DFT results

orthorhombic InS (space group Pnnm) by HSEsol => calculated E<sub>g</sub>^dir 2.48 eV, mass density 5.18 g/cc, energy above the convex hull of competing phases -42 meV/atom; vs observed: smallest direct gap 2.58 eV (orthorhombic, single crystal, 10 K, optical absorption), density 5.18 g/cm³
Li3CuS2 (space group P42/mcm) by HSE06 hybrid DFT => calculated E<sub>g</sub>^dir 3.49 eV, mass density 2.54 g/cc, energy above the convex hull of competing phases 8 meV/atom
Sr4RuO6 (space group R-3c) by HSE06 hybrid DFT => calculated E<sub>g</sub>^dir 1.94 eV
LuWO<sub>4</sub>Cl (space group P-1) by r2SCAN meta-GGA => calculated E<sub>g</sub>^dir 4.13 eV
AcAl2N3 (space group Cmc21) by HSE06 hybrid DFT => calculated E<sub>g</sub>^dir 3.39 eV, calculated band gap with SOC 3.28 eV
thallium bismuth sulfide TlBiS<sub>2</sub> (space group P6<sub>3</sub>/mmc) by r2SCAN meta-GGA => calculated E<sub>g</sub>^dir 0.79 eV; vs observed: TlBiS2 (R-3m): band gap 0.4 eV
Ge5Si3 (space group P-43m) by r2SCANh => calculated E<sub>g</sub>^dir 1.14 eV, mass density 4.31 g/cc, energy above the convex hull of competing phases 10 meV/atom
CsMg<sub>4</sub>Sb<sub>2</sub>O<sub>6</sub>F<sub>7</sub> (space group P312) by HSE06 hybrid DFT => calculated E<sub>g</sub>^dir 5.16 eV